Mn$_2$AlO$_6$ (space group P-31m), (10-10) surface, 12.2-Å-thick slab
functional: HSE06
largest spin moment on one atom: 2.666 μB

CuSiO3 (space group Pmma)
functional: PBEsol
remark: not the ground state
largest spin moment on one atom: 0.686 μB

CaCoTeO5 (space group C2/c), (110) surface, 10.1 Å film
functional: r²SCAN
largest spin moment on one atom: 2.506 μB

Sc$_2$CrF$_8$ (space group C2/m), (110) surface, 5.1-Å-thick slab
functional: PBEsol
largest spin moment on one atom: 3.177 μB

MgCr$_2$Te$_4$ (space group Fd-3m)
functional: PBEsol
largest spin moment on one atom: 3.089 μB

Ca2LaRuO6 (space group R-3, No. 148)
functional: PBEsol
largest spin moment on one atom: 1.961 μB
median energy of the optical transitions: 5.441 eV

beta-RbCrCl$_3$ (space group C2/m)
functional: PBEsol+SOC
remark: not the ground state
largest spin moment on one atom: 3.632 μB
largest orbital moment on one atom, in size: 0.039 μB

UGeO$_4$ (space group I4$_1$/a)
functional: MVS
largest spin moment on one atom: 2.000 μB

Ba2LaRuS6 (space group Fm-3m)
functional: r²SCAN
remark: not the ground state; doubtful
largest spin moment on one atom: 1.558 μB

CaSc$_2$MoO$_6$ (space group R3)
functional: r²SCAN
largest spin moment on one atom: 1.266 μB

FePO4 (space group P-1)
functional: r²SCAN
largest spin moment on one atom: 3.971 μB
expt.: FePO4 (Pnma): ordered moment = 4.15 μB (for Fe, at 2 K, by neutron diffraction, on a powder)

MgLa2RhO6 (space group P21/c), (010) surface, 5.6 Å film
functional: HSE06
largest spin moment on one atom: 0.577 μB